First-principles data

1. Mg₂Cu₃Ge [R-3m]: HSE06 computed band gap 0.0 eV
2. VTe₂ [P-3m1], applied [1-100]–[0001] shear of +2.4%: HSE06+D3(BJ) computed band gap 0.0 eV
3. HfSi₂GeO₈ [Cmmm]: mBJ computed band gap 4.8 eV
4. dolomite-type SrMgC₂O₆: HSE06 computed band gap 7.1 eV
5. Y2Ni2Te [P-6m2]: revTPSS computed band gap 0.0 eV
6. SrTe [P6₃/mmc], pressure: 6 GPa: DD-r²SCANH computed band gap 2.8 eV; vs measured: SrTe (Fm-3m) at ambient pressure: smallest direct gap 3.6 eV (optical spectroscopy)
7. IrNi [P4/mmm]: HSE06 computed band gap 0.0 eV
8. SiC [P4₂/mnm]: GW (G0W0@HSE06) computed band gap 3.2 eV; vs measured: SiC (4H, P63mc): band gap 3.26 eV (300 K)